Computed values

At the r²SCAN level, Sc$_2$KRbP$_2$O (space group I4mm) shows a calculated direct band gap of 0.348 eV.
According to HSE, Ta$_3$N$_5$ (space group Cmcm) has a calculated direct band gap of 2.440 eV.
At the BEEF-vdW level, N-Nb2O5 (space group C2/m) (-2.4% biaxial strain in the (001) plane) shows a calculated direct band gap of 2.425 eV. In the lab, unstrained Nb2O5 (orthorhombic T-phase, Pbam) shows a band gap of 3.42 eV (powder, UV-vis spectroscopy).
At the HSEsol level, AlIrZrMg (space group F$\bar{4}$3m) shows a calculated direct band gap of 2.047 eV and a m$_h$* (harmonic average over directions) of 0.558 m_e.